DFT results

Compound; Space group; lab value; Functional; Remark; Result
La3Si2; P4/mbm; -; DFT (LDA); -; magnetization M 0.00 Bohr magnetons per atom
cubic spinel germanium(IV) nitride; -; -; DFT (LDA); -; "C33 403 GPa; C44 235 GPa; C66 235 GPa"
AlB2-type yttrium diboride; P6/mmm; a = 3.304, c = 3.846 Å (AlB2 type); DFT-PBEsol; -; lattice parameter c 3.826 angstrom
ilmenite-type manganese(II) titanate; -; volume 10.89 Å³/atom (diffraction); HSEsol; -; average volume per atom 10.5 Å³/atom
szomolnokite (FeSO4·H2O); C2/c; -; LAK; -; spin contribution to the Fe magnetic moment 3.45 μB
antifluorite magnesium germanide; -; smallest direct gap 1.64 eV (antifluorite, E0 transition at k = 0, tentative assignment, electroreflectance); DFT (r2SCAN); -; calculated minimum direct energy gap 1.65 eV
rocksalt niobium monocarbide; -; Debye temperature 790 K (calorimetric, T³ term of the low-temperature heat capacity); rVV10; -; "longitudinal sound velocity 8.50 km/s; shear-wave speed 5.07 km/s; characteristic Debye temperature Θ 736 K"
SmPO4; P21/c; formation enthalpy -1966 kJ/mol (monazite, powder, 298.15 K, high temperature drop solution calorimetry); DFT (LDA); -; formation energy per atom -3.36 eV atom⁻¹
orthoferrite SmFeO3; Pnma; ordered moment 3.692 μB (single crystal, for Fe, single-crystal neutron diffraction at 300 K); revPBE; 4f moments left out; spin contribution to the Fe magnetic moment 3.60 μB
layered LCO; R-3m; -; r2SCANh; -; calculated VBM–CBM gap 3.43 eV
CaTi2O4-type magnesium chromite; -; -; hybrid DFT (HSE06); -; "C33 387 GPa; C44 137 GPa; C66 120 GPa"
fcc nickel; -; C44 122 GPa (single crystal, 298 K, zero magnetic field); rev-vdW-DF2; -; "C33 294 GPa; C44 135 GPa; C66 135 GPa"
Gd(NO3)(OH)2; P21; -; r2SCAN0; -; calculated VBM–CBM gap 6.95 eV
rock-salt YbS; Fm-3m; a = 5.687 Å (NaCl type, 298 K); DFT (LDA); -; unit cell dimension a 5.395 angstrom
green phase BaDy2CuO5; -; static permittivity 14.9 (ceramic, microwave frequency); DFT (LDA); -; low-frequency dielectric constant 21.3
wurtzite-derived Zn2PN3; -; -; optB88-vdW; -; formation energy per atom -0.48 eV atom⁻¹